With r²SCAN+rVV10, we obtain for the (110) surface of Li2MgSnSe4 in Pmn21 a surface energy of 0.41 J/m².

Calculations on a neutral vacant Ti site in triclinic Ca12Ti11H2O33 in No. 1 with r²SCAN+U yield a change of the net moment by a vacancy of 0.00 μB.

Calculations on Sr2BeSb2 in P42/mcm with r²SCAN+rVV10 yield a bulk modulus of 41 GPa.

Calculations on orthorhombic Tm2YSiO5N in No. 36 with a fit to the RPA's screening (on r²SCAN's bands) yield an inverse range of the screening of 1.42 Å⁻¹.

With DFT-r2SCAN, we obtain for a (100) slab of orthorhombic Gd3TaO4N2 in No. 36 a surface energy of 1.07 J/m².

Calculations on rhombohedral ScHfN2 in No. 166 with DFT-PBEsol yield a bulk modulus of 246 GPa.

With DFT-HSE06, we obtain for triclinic Y2Si4N7 in No. 1 a computed band gap of 1.77 eV.

Calculations on triclinic Hf15OsO32 in No. 1 with DFT-r2SCAN yield a net moment of 0.00 μB per atom.

With DFT-r2SCAN, we obtain for a (101) slab of D022 TiAl3 in No. 139 a work function of 4.38 eV.

Calculations on trigonal Sc4Ta2C5 in No. 164 with r²SCAN, for its lowest face yield a surface energy of 1.21 J/m² and a work function of 3.77 eV.

Calculations on orthorhombic Ge3Se5F2 in No. 20 with HSE06+D3 yield a volume of 23.4 Å³ per atom.

Calculations on the (201) surface of Ti3N4 in Cmmm with DFT-r2SCAN yield a work function of 4.88 eV.

Calculations on SrNdAlGeO6 in R3 with DFT-r2SCAN yield an energy of formation of -3.02 eV per atom.

Calculations on a (111) slab of cubic Fe3Pt in No. 223 with r²SCAN+rVV10 yield a surface energy of 2.66 J/m².

Calculations on hexagonal AgAl3 in No. 194 with r²SCAN+rVV10 yield an energy of formation of 0.14 eV per atom.

With DFT-r2SCAN, we obtain for Li4MgGa2SnO8 in C2/m a density of 4.90 g/cm³, an energy above competing phases of 43 meV/atom and a cohesive energy of 4.69 eV/atom.

Calculations on hexagonal CaTe in No. 194 with DFT-HSE06 yield a computed least direct gap of 3.18 eV and a computed band gap with spin-orbit coupling of 2.68 eV. In the lab, CaTe (Fm-3m) shows an optical gap of 4.1 eV.

With DFT-r2SCAN, we obtain for Pa3Ge in I-42m a net moment of 0.00 μB per atom.

With r²SCAN+rVV10, we obtain for orthorhombic Sc2TeS2 in No. 71 a bulk modulus of 57 GPa.

Calculations on trigonal Zr8B5AsN4 in No. 164 with DFT-r2SCAN yield a volume of 12.4 Å³ per atom.

With DFT-r2SCAN, we obtain for triclinic Hf4Zr16O37S in No. 1 an electronic permittivity by r2SCAN of 5.45.

With DFT-r2SCAN, we obtain for ZnMoN2 in R3m a computed band gap of 0.62 eV.

Calculations on Ti2CN in P4/mmm with DFT-r2SCAN yield a shear modulus of 214 GPa and a Young's modulus of 513 GPa. When Ti2CN (alloy, Fm-3m) is measured, the Young's modulus is 430 GPa (sound velocity).

Calculations on orthorhombic Ni3GeSbAs in No. 63 with DFT-r2SCAN yield a net moment of 0.00 μB per atom.

Calculations on rhombohedral Hf7N8 in No. 166 with r²SCAN+rVV10 yield a net moment of 0.00 μB per atom.

Calculations on tetragonal ThFe2Ga2C in No. 123 with DFT-r2SCAN yield a volume of 14.9 Å³ per atom.

Calculations on hexagonal Pt2PbSn in No. 187 with DFT-PBEsol yield a net moment of 0.00 μB per atom.

With the study of a defect (r²SCAN, against HSE06's band edges, with one trapped carrier's self-interaction removed), we obtain for H in an interstitial position in rhombohedral Sr3MoO6 in No. 148 a defect's formation energy in mid-gap, under the growth that favours it of -0.40 eV.

Calculations on Li2Ni31O32 in R-3m with DFT-r2SCAN yield an energy of formation of -1.18 eV per atom.

Calculations on CaCoGe in P4/nmm with DFT-r2SCAN yield an energy of formation of -0.43 eV per atom.

With DFT-r2SCAN, we obtain for ZrIr in Pnma a bulk modulus of 187 GPa.

With DFT-HSE06, we obtain for MgAs2O6 in P-31m an energy of formation of -1.66 eV per atom.